Q: What does SCAN give for In2Al3P3As2 (R3m) (+2.4% biaxial strain in the (0001) plane)?
A: The calculated band gap is 1.7 eV.

Task: estimate the HSE06@PBE result for Mg₂HfSiO₆ (R3) (+2.4% axial strain along [0001] at fixed cross-section).
Answer: calculated band gap 6.5 eV

Q: What does PBE+D3(BJ) give for Sb4Se3Te3 (Pm) (-1% uniaxial strain along [100])?
A: The calculated band gap is 0.3 eV.
When unstrained Sb2Se1.5Te1.5 (alloy) is measured, the optical gap is 0.09 eV (optical properties).

Task: estimate the PBE0 result for Ga₄TeSe₂S (P3m1).
Answer: calculated band gap 1.9 eV

Task: estimate the GW (G₀W₀@PBE) result for chalcopyrite MgSiP2 (I-42d) (+3% biaxial strain in the (001) plane).
Answer: calculated band gap 1.8 eV
Measurements on unstrained MgSiP2 (chalcopyrite, I-42d) find a band gap of 2.34 eV (UV-vis-NIR transmittance).

Q: What does SCAN give for In₂Ga₂SeTe₃ (Fmm2) (biaxially strained by -2.25% in the (001) plane, cell otherwise fixed)?
A: The calculated band gap is 0.0 eV.

Task: estimate the LDA result for Hf₃Cu₄As₂ (P-62m).
Answer: calculated band gap 0.0 eV

Q: What does HSEsol give for SnGeTe₄ (P-3m1)?
A: The calculated band gap is 0.0 eV.

Q: What does PBEsol+D3 give for orthorhombic MgSiN2 (Pna21) (+1.6% biaxial strain in the (001) plane)?
A: The calculated band gap is 3.7 eV.
Experiment gives unstrained MgSiN2 (Pna21) a band gap of 5.6 eV (X-ray emission and absorption).

Task: estimate the LDA result for SnSi₄C (P3m1) (biaxially strained by +1.6% in the (0001) plane, cell otherwise fixed).
Answer: calculated band gap 0.0 eV

Task: estimate the HSE06 result for CdHgZnS3 (Imm2).
Answer: calculated band gap 1.8 eV

Task: estimate the GLLB-SC result for Sc₂InGaSe₆ (R3) (biaxially strained by +2% in the (0001) plane, cell otherwise fixed).
Answer: calculated band gap 1.0 eV

Task: estimate the LAK result for Ca2LaCP (P4mm) (-0.75% biaxial strain in the (001) plane).
Answer: calculated band gap 0.1 eV

Q: What does LDA (VWN) give for Mg₃ZnO₄ (Pm-3m)?
A: The calculated band gap is 2.3 eV.

Task: estimate the PBEsol result for CaH₁₂O₆Br₂ (P321) (under uniaxial strain of -1% in the [0001] direction).
Answer: calculated band gap 4.1 eV

Q: What does optB86b-vdW give for InGaAl₂N₄ (P3m1) ((11-20) plane strained biaxially by +2%)?
A: The calculated band gap is 0.7 eV.

Q: What does PBE give for antifluorite sodium telluride?
A: The calculated band gap is 2.0 eV.

Task: estimate the PBE0@PBE result for LaLi₂GaO₄ (C2/m) (at 10 GPa).
Answer: calculated band gap 4.9 eV

Q: What does PBE give for ZrNbZn₂ (Amm2)?
A: The calculated band gap is 0.0 eV.

Q: What does HSE06@PBE give for alpha-germanium telluride?
A: The calculated band gap is 0.7 eV.
When GeTe (R3m) is measured, the optical gap is 0.5 eV.

Task: estimate the HSE06 result for Cu₃TeS₃Cl (R3m) ((0001) plane strained biaxially by +1.6%).
Answer: calculated band gap 1.5 eV

Q: What does LDA give for CsCl-type cesium auride (Pm-3m)?
A: The calculated band gap is 0.6 eV.
In the lab, it shows an optical gap of 2.6 eV (optical absorption).

Task: estimate the LDA result for CdZnSeTe (R3m).
Answer: calculated band gap 0.4 eV

Task: estimate the PBE result for NaSn₂As₂ (R-3m) (at 3 GPa).
Answer: calculated band gap 0.0 eV
In the lab, NaSn2As2 (R-3m) at ambient pressure shows a band gap of 0 eV (metallic, no gap).

Q: What does rSCAN give for lonsdaleite (C) (P63/mmc) (-3% biaxial strain in the (10-10) plane)?
A: The calculated band gap is 3.3 eV.
Measurements on unstrained C (phase not stated) find a band gap of 5.5 eV (indirect).

Task: estimate the HSE06@PBE result for SnSi₇C₈ (Cm) (at 9 GPa).
Answer: calculated band gap 2.5 eV

Task: estimate the HSE06@PBE result for ZrWO₅ (I4mm).
Answer: calculated band gap 3.2 eV

Q: What does r2SCAN give for MnFe₂Pt (Pmm2)?
A: The calculated band gap is 0.0 eV.

Q: What does HSE06@PBE give for Cs4PbCl6 (R-3c)?
A: The calculated band gap is 5.3 eV.
In experiments on it, the optical gap is 4.17 eV (polycrystal, optical absorption).

Task: estimate the PBE result for Cu₂MgHfO₄ (P-3m1) (fixed Cu₂CdHfO₄ cell) (remark: doubtful: the gap is so narrow that the bands may be crossed or inverted).
Answer: calculated band gap 0.0 eV

Task: estimate the GW (G₀W₀@PBE) result for zinc-blende SiSn (under uniaxial strain of -1% in the [111] direction).
Answer: calculated band gap 0.7 eV

Q: What does r2SCAN give for GeSi₄C₅ (Cm)?
A: The calculated band gap is 1.8 eV.